| formula | space group | theory | a-axis lattice constant [Å] | lattice constant c [Å] | crystallographic density D_x [g/cm^3] | average nearest-neighbor distance [Å] | shortest Sb nearest-neighbour distance [Å] | longest Sb bond length in the first coordination shell [Å] | expt. |
|---|---|---|---|---|---|---|---|---|---|
| La2Sb | I4/mmm | PBE | 4.653 | 18.23 | 6.722 | 3.323 | 3.339 | 3.424 | a = 4.629, c = 18.098 Å (diffraction), density 6.87 g/cm³ (298 K, X-ray density) |